First-principles data

Calculations on CaCdO$_{2}$ (P4/mmm) with HSE06 yield a calculated band gap of 1.79 eV. Measurements on Cd0.5Ca0.5O (alloy, Fm-3m) find an optical gap of 2.83 eV.
With HSE06, we obtain for Na$_{3}$DyCl$_{6}$ (P2$_{1}$/c) (remark: 4f levels left out) a calculated band gap of 6.76 eV.
Calculations on KCd(CO$_{3}$)F (P-6m2) with DD-r²SCANH with spin-orbit coupling yield a calculated band gap of 6.30 eV. As measured, KCd(CO3)F (P-6m2) has an optical gap of 5.11 eV (powder, diffuse reflectance).
With r²SCAN, we obtain for RhAsS (Pmn2$_{1}$) a calculated band gap of 0.29 eV. In the lab, RhAsS (phase not stated) shows a band gap of 1.2 eV.
With DD-r²SCANH with spin-orbit coupling, we obtain for ZnHfN2 (P3m1) a calculated band gap of 3.49 eV.
Calculations on CaMn$_{2}$Bi$_{2}$ (P-3m1) with HSE06 yield a calculated band gap of 0.93 eV.
With r²SCAN, we obtain for Cu3Au-type LiAu$_{3}$ a calculated band gap of 0.00 eV.
With HSE06, we obtain for MgZnSbN3 (Cmc21) a calculated band gap of 1.71 eV.
Calculations on Ni2NbBO6 (Pnma) with HSE06 yield a calculated band gap of 4.39 eV.
With r²SCAN, we obtain for Sr$_{2}$Pd$_{3}$P$_{3}$ (Immm) a calculated band gap of 0.00 eV.
With HSE06, we obtain for Na$_{2}$MgSiS$_{4}$ (C2) a calculated band gap of 4.50 eV.
Calculations on CsGaSe$_{2}$ (C2/c) with HSE06 yield a calculated band gap of 3.51 eV.